DFT results

monoclinic HfWO5 (C2) | SCAN | calculated direct gap Eg,dir: 2.749 eV
orthorhombic SnMoS4 (Imma) | PBEsol | unit cell dimension a: 6.546 Å | unit-cell edge length b: 7.549 Å | c: 10.61 Å | density: 4.345 g cm⁻³ | mean nearest-neighbor separation: 2.427 Å
orthorhombic Zr2NbCN2 (Immm) | PBEsol | ΔHf: -1.46 eV atom⁻¹
antifluorite Mg2Sn (Fm-3m), at 2 GPa | r2SCAN0 | calculated band gap: 1.12 eV [expt.: Mg2Sn (antifluorite, Fm-3m) at ambient pressure: band gap 0.33 eV (0 K)]
hexagonal PbGe3 (P-6m2) | PBE | average DOS within approximately ±0.2 eV of the Fermi level: 0.169 states/eV per atom
NbSb2 (C2/m), -0.8% biaxial strain in the (010) plane | r2SCAN | distance from Sb to its farthest first-shell neighbor: 3.040 Å | lattice strain perpendicular to the (010) planes: 0.602 %
tetragonal Cu2CoMnO4 (I-4m2), +1% biaxial strain in the (001) plane, other dimensions held | MACE-MPA-0 (machine-learned potential) (remark: doubtful: it relaxed to a cell whose proportions differ from the given one's by over 8%) | strain energy: 2.803 meV/atom | average in-plane stress (tensile positive): 4.169 GPa
SnBiSbSe4, 2D form | HSE03 (remark: doubtful) | conduction band minimum below the vacuum level: 4.98 eV
monoclinic ordered Ga0.5Al1.5O3 (Cm), +1.6% uniaxial strain along [001] | PBEsol | mh* (harmonic average over directions): 3.229 m_e | strain energy: 1.932 meV/atom | tension-positive uniaxial stress: 4.090 GPa
Zn2GaAl3O8 (Cm), -1.5% biaxial strain in the (010) plane | LDA | unit cell dimension a: 16.70 Å | unit-cell edge length b: 3.116 Å | c: 5.230 Å | density: 5.025 g cm⁻³ | mean nearest-neighbor separation: 1.872 Å | shortest Ga–neighbor distance in the first coordination shell: 1.800 Å
ZrWSe3Te (P3m1) | r2SCAN+rVV10 | average DOS within approximately ±0.2 eV of the Fermi level: 0.360 states/eV per atom
ReNiBi (F-43m) | PBEsol | ΔHf: 0.99 eV atom⁻¹
trigonal AuScSeTe (P3m1), at 2 GPa | PBE | density: 6.736 g cm⁻³ | mean nearest-neighbor separation: 2.642 Å | mean Sc-site bond distance (CN = 4): 2.754 Å
NiSb2 (Pnnm) | PBEsol | unit cell dimension a: 5.145 Å | unit-cell edge length b: 6.281 Å | c: 3.833 Å | density: 8.103 g cm⁻³ | mean nearest-neighbor separation: 2.517 Å [expt.: a = 5.184, b = 6.318, c = 3.481 Å (diffraction, on the paper's own axes), density 7.984 g/cm³ (marcasite, 298 K)]
monoclinic TaNb2CO2 (Cm), +1.5% uniaxial strain along [010], other dimensions held | PBE | average DOS within approximately ±0.2 eV of the Fermi level: 0.527 states/eV per atom | strain energy: 2.964 meV/atom | tension-positive uniaxial stress: 5.872 GPa
tetragonal NbP (I41md), -0.8% uniaxial strain along [110] | PBEsol | strain energy: 1.300 meV/atom | tension-positive uniaxial stress: -3.038 GPa